Calculated properties

Zr3Pt2PdZn3(10-10) surface [P-62m], film thickness 18.6 Å by SOGGA (remark: doubtful: it includes the strain energy of another functional's geometry) => γ_surf 2.3 J m-2
alpha-Si3N4, Se on the Si site (site 1 of 2), sublattice concentration 1/12 by PBEsol => computed largest eigenvalue gap in the neighborhood of the Fermi level 2.369 eV, computed E_LUMO − E_HOMO 2.369 eV; vs experimental value: undoped Si3N4 (P31c): optical gap 5.6 eV (powder, diffuse reflectance edge)
Ca3La4(101) surface [I4/mmm], film thickness 7.4 Å by SOGGA (remark: doubtful: it includes the strain energy of another functional's geometry) => γ_surf 0.8 J m-2
Cs2PdAuO4 [Amm2], (010) surface, 10.4 Å film by r2SCAN => γ_surf 0.2 J m-2
WV2O6 [P42/mnm], (100) surface, 9.3 Å film by HSE06 (remark: doubtful: the run may have ended in a false, metastable or unconverged electronic or spin state) => conduction band minimum below the vacuum level 5.8 eV
Sc3AsS2(10-10) surface [P-3m1], film thickness 9.6 Å by LDA => electronic DOS in a window of about ±0.2 eV centered on the Fermi energy 0.587 states/eV per atom
Sr4Ir4Ga2SiGe [I4mm] by HSE06 => electronic DOS in a window of about ±0.4 eV centered on the Fermi energy 0.390 states/eV per atom
InAl2Sb3(010) surface [Imm2], film thickness 6.7 Å by r2SCAN => conduction band minimum below the vacuum level 4.8 eV
Sc3SnO [Pm-3m] by LDA => electronic DOS in a window of about ±0.4 eV centered on the Fermi energy 0.961 states/eV per atom
1T-VS2 [P-3m1], W substituting for V, 1 in 9 by PBEsol+DMFT => highest long-lived on-site d-electron moment in the paramagnetic (PM) phase 0.342 μB, highest instantaneous on-site magnetic moment of the d electrons 1.837 μB
Sc4Pt2AgZn(11-20) surface [R-3m], film thickness 9.3 Å by AM05 (remark: doubtful: it includes the strain energy of another functional's geometry) => γ_surf 1.4 J m-2
Ba3Sr2In4 [P-3m1], K on the Sr site, sublattice concentration 1/8 by PET-MAD-S 1.6 (machine-learned potential) => ΔE_sub 0.8 eV
Cs2AgRhF6(110) surface [Fm-3m], film thickness 12.4 Å by HSE06 => mean nearest-neighbour distance 2.228 Å, distance between the top and bottom atomic planes of the slab 11.97 Å, minimum atomic pair distance r_min 1.940 Å
Hf2ZrTiSe8, S on the Se site (site 2 of 4) in a sheet, sublattice concentration 1/16 by HSE06 => computed largest eigenvalue gap in the neighborhood of the Fermi level 1.048 eV, computed E_LUMO − E_HOMO 1.048 eV
Hg2Zn3S4Se [Cm], P on the S site (site 3 of 4), sublattice concentration 1/20 by PET-MAD-S 1.6 (machine-learned potential) => ΔE_sub 1.6 eV
BaZnBiSb(100) surface [I4/mmm], film thickness 11.3 Å by SG4 => electronic DOS in a window of about ±0.2 eV centered on the Fermi energy 0.436 states/eV per atom
Ba3Cu2O5, slab model of the (010) surface, around 8 Å in thickness, indices relative to the ordered structure's axes, outermost Ba exchanged for Sr by HSE06 => maximum local spin moment 0.418 μB
MgYAg6 [C2/m], Lu on the Y site, sublattice concentration 1/4 by MACE-MPA-0 (machine-learned potential) => ΔE_sub -0.1 eV
Al4Sb3P [P-43m], Te on the Sb site, sublattice concentration 1/24 by r2SCAN => a-axis lattice constant 6.000 Å, average distance from the dopant site to its 4 nearest neighbors 2.742 Å, change in cell volume per atom 0.091 %
NbMoSeTe3 [P3m1], neutral Mo-on-Se antisite, 24-atom cell by PBEsol => electronic DOS in a window of about ±0.4 eV centered on the Fermi energy 0.263 states/eV per atom, net spin magnetization integrated over the cell 0.000 μB, maximum local spin moment 0.000 μB
CsLaIn2Br6 [R3] by RS-DDH => computed largest eigenvalue gap in the neighborhood of the Fermi level 4.467 eV, computed E_LUMO − E_HOMO 4.467 eV
CsCdCl2Br [P4/mmm], neutral Cs vacancy, 40-site supercell by PBEsol (remark: doubtful: the moment doesn't fit the electron count, so bands are partly filled on this k-mesh) => net spin magnetization integrated over the cell 0.674 μB, maximum local spin moment 0.042 μB
MgNiSn2 [Cmmm], Pd on the Ni site, sublattice concentration 1/9 by PBEsol => ΔE_sub -0.8 eV
KClF6 [R-3] by r2SCAN => a-axis lattice constant 7.347 Å, c-axis lattice parameter 7.080 Å, ρ_calc 2.838 g/cm3, mean nearest-neighbour distance 1.929 Å, minimum atomic pair distance r_min 1.797 Å
PuOF(100) surface [P4/nmm], film thickness 5.9 Å by PBEsol (remark: doubtful) => electronic DOS in a window of about ±0.2 eV centered on the Fermi energy 1.536 states/eV per atom, spin polarization near the Fermi level 100 %
TiGeO4 [P21/c], (001) surface, 7.4 Å film by r2SCAN => mean nearest-neighbour distance 1.843 Å, distance between the top and bottom atomic planes of the slab 6.370 Å, minimum atomic pair distance r_min 1.791 Å
In2AlPSb2 [P3m1], neutral Sb vacancy (site 1 of 4), 48-site supercell by r²SCAN+D3(BJ)-ATM (remark: doubtful: the moment doesn't fit the electron count, so bands are partly filled on this k-mesh) => net spin magnetization integrated over the cell 0.886 μB, maximum local spin moment 0.066 μB
TiTa2Ru4Al(11-20) surface [R-3m], film thickness 10.9 Å by r2SCAN => mean nearest-neighbour distance 2.596 Å, distance between the top and bottom atomic planes of the slab 8.962 Å, minimum atomic pair distance r_min 2.494 Å
HfS3 [P2_1/m], Al on the Hf site, sublattice concentration 1/8 by r²SCAN+rVV10 => ΔE_sub 4.0 eV
VPtS4 [C2/m], sheet, 1 layer by PBEsol (remark: doubtful: it includes the strain energy of another functional's geometry) => enthalpy of formation -0.7 eV/atom
Pd3Pb2Se2 [R-3m], neutral Pb interstitial, 28-atom cell by MS-B86bl => electronic DOS in a window of about ±0.4 eV centered on the Fermi energy 0.301 states/eV per atom
MgYCu [Pbcm] by r2SCAN => a-axis lattice constant 5.437 Å, unit-cell edge length b 8.248 Å, c-axis lattice parameter 5.682 Å